HgPd2Sr [R-3m] by r2SCAN meta-GGA => magnetic moment 0.00 μB/atom
CuSrO2I [Cmcm] by HSE06 hybrid DFT => cell volume per atom 21.4 Å³/atom
Nb2TiCoS6 [P6322] by r2SCAN meta-GGA => spin polarization of the current (negative for minority spin) 30 %
FePO4 [Cmcm] by HSE06 hybrid DFT => calculated bandgap 3.45 eV
low-temperature magnesium nickel hydride by r2SCAN meta-GGA => cell volume per atom 9.5 Å³/atom; vs experiment: Mg2NiH4 (C2/m): volume 9.81 Å³/atom (diffraction)
KAuF6 [R-3] by HSE06 hybrid DFT => calculated bandgap 4.43 eV
YKRb2Br6 [P21/c] by r²SCAN+rVV10 => calculated bandgap 5.03 eV
lanthanum nickel manganite [I4/m] by GGA-PBE => formation enthalpy -2.44 eV/atom